DFT results

revPBE run on B2 AgSc(110) surface [Pm-3m], 9.6 Å film finished: density of states within about 0.2 eV of the Fermi level = 1.074 states/eV per atom
GGA-PBE run on Ga3P2Sb [P3m1], Ge at the P position (Ge_P) (site 4 of 4), 1 in 12 finished: lattice constant a = 4.032 Å, lattice constant c = 20.29 Å, mean distance from the doped site to its 4 nearest neighbours = 2.459 Å, change in volume per atom = 0.226 %
optB88-vdW run on Fe2PAsSe6 [Cm], atomically thin sheet, 2 layers (remark: doubtful) finished: calculated band gap = 0.00 eV
GGA-PBE run on Li4Pt4ZnGa7 intermetallic [Fd-3m], far pair (remark: doubtful: it includes the strain energy of another functional's geometry) finished: interaction energy of the pair (negative for attraction) = 0.017 eV
GGA-PBEsol run on AlZr2C MAX phase(11-20) surface, 8.2 Å film finished: work function = 2.97 eV
PET-OMat-S (machine-learned potential) run on BiSb3SeS3Te2, sheet finished: energy of mixing from BiSb3Se4Te2 and BiSb3S4Te2 as such sheets = 0.133 meV/atom
GGA-PBE run on Ge3Si(11-20) surface [P3m1], 12.0 Å film, hydrogen-capped finished: ionization energy = 4.45 eV
PET-OMAD-S (machine-learned potential) run on Al4GaIn3P6As2 [Cm] finished: shear modulus (Hill average) = 34.35 GPa, Young's modulus (Hill average) = 88.80 GPa, highest zone-centre vibration of the computed cell = 413.6 cm⁻¹, energy of mixing from Ga2Al2P3As and In2Al2P3As in the Amm2 structure = 7.109 meV/atom, Poisson's ratio (Hill average) = 0.292, Vickers hardness (empirical estimate) = 5.187 GPa
PET-OMat-S (machine-learned potential) run on bct C [I4/mmm] finished: volume = 6.0 Å³/atom; vs observed: C (Fd-3m): volume = 5.67 Å³/atom (303 K, diffraction)
r²SCAN run on BAs [P63/mmc], sheet, 1 layer finished: ionization energy = 5.12 eV
PBE+D3(BJ) run on tungsten molybdenum sulfide WMo3S8 [Pmm2], Re at the Mo position (Re_Mo) (site 3 of 3), 1 in 6 finished: calculated widest gap near the Fermi level = 0.620 eV, calculated gap between filled and empty levels = 0.000 eV
MACE-MPA-0 (machine-learned potential) run on titanium niobium silicide TiNbSi4 [F222], (110) surface, 4.1 Å film finished: surface energy = 1.87 J/m2
GGA-PBE run on magnesium indium aluminum oxide MgInAlO4 [R3m], (11-20) surface, 6.6 Å film finished: ionization energy = 5.76 eV
r²SCAN run on SiO2 [P6_322], Ag at the Si position (Ag_Si), 1 in 12 finished: net spin moment of the cell = 3 μB
HSE06 run on magnesium zinc selenide MgZnSe2 [P3m1] finished: calculated band gap = 2.94 eV
SCAN run on zinc-blende GaAs(110) surface [F-43m], 12.1 Å film finished: ionization energy = 5.13 eV; vs observed: ionisation energy = 5.56 eV (single crystal, (110) face, cleaved surface, photoelectric yield)
r²SCAN run on PbSi5C6 [P3m1], neutral Cu in an interstitial position (Cu_i), 36-atom cell, from the pure elements (remark: doubtful: it includes the strain energy of another functional's geometry) finished: defect formation energy = 4.69 eV
GGA-PBE run on tungsten molybdenum silicide WMoSi4 [P4/mmm], (101) surface, 5.9 Å film finished: work function = 5.06 eV
MACE-MPA-0 (machine-learned potential) run on LaYScTl9 intermetallic [P3m1] finished: volume = 27.4 Å³/atom
SevenNet-0 (machine-learned potential) run on rock-salt TiN [Fm-3m], neutral O interstitial, 32-atom cell, Ti-rich finished: defect formation energy = 1.13 eV
GGA-PBEsol run on Pb3SSeTe [I4mm], (110) surface, 9.3 Å film finished: ionization energy = 4.43 eV
MACE-MPA-0 (machine-learned potential) run on lanthanum ruthenium cadmium boride LaRu2Cd2B [P4/mmm], Ir at the Ru position (Ir_Ru), 1 in 8 finished: substitution energy = -1.20 eV
GGA-PBE run on hexagonal LaCl3 [P63/m], Se substituting for Cl, 1 in 18 finished: net spin moment of the cell = 0.999 μB, largest spin moment on one atom = 0.475 μB
rVV10 run on tungsten molybdenum telluride WMoTe4 [Cm], atomically thin sheet, 2 layers (remark: doubtful) finished: electron affinity = 3.93 eV
GGA-PBE run on wolframite-type NbInO4(001) surface, 5.2 Å film finished: calculated band gap = 2.52 eV
GGA-PBEsol run on NbTaLiNaO6 [C2] (remark: doubtful: the cell and its end members may not have kept one structure) finished: energy of mixing from Li2TaNbO6 and Na2TaNbO6 in the C2 structure = -1.115 meV/atom
HSE06@PBE run on hafnium tin oxide HfSnO4 [Pmn2_1], Pb at the Sn position (Pb_Sn), 1 in 4 finished: calculated widest gap near the Fermi level = 3.007 eV, calculated gap between filled and empty levels = 3.007 eV
GGA-PBEsol run on WGeSi [Amm2] finished: density of states within about 0.4 eV of the Fermi level = 0.184 states/eV per atom
rSCAN run on Ga2AlAs3 [Cm], neutral Al-on-Ga antisite, 30-atom cell finished: calculated widest gap near the Fermi level = 1.566 eV, calculated gap between filled and empty levels = 1.566 eV
GGA-PBEsol run on SnGe2O6(001) surface [C2/c], 10.6 Å film finished: surface energy = 1.36 J/m2
GGA-PBEsol run on Sb4S3Te3 [Cm] finished: volume = 27.8 Å³/atom
GGA-PBE run on Ni3Sn2 intermetallic [Pnma], (001) surface, 8.2 Å film finished: surface energy = 1.10 J/m2